NbReS2Se2 in P-6m2, -1% uniaxial strain along [1-100] | r²SCAN+D3(BJ) | volume 20 Å³ per atom
KSbSe2 in P2/c, +3% uniaxial deformation along [001] | DFT-PBE | volume 35 Å³ per atom [experimental value: unstrained KSbSe2 (P-1): volume = 30.48 Å³/atom (diffraction)]
Li2TaNbO6 in R3, at 3 GPa | DFT-PBEsol | volume 11 Å³ per atom
SrLaFe2O6 in R32 | DFT-PBEsol | volume 11 Å³ per atom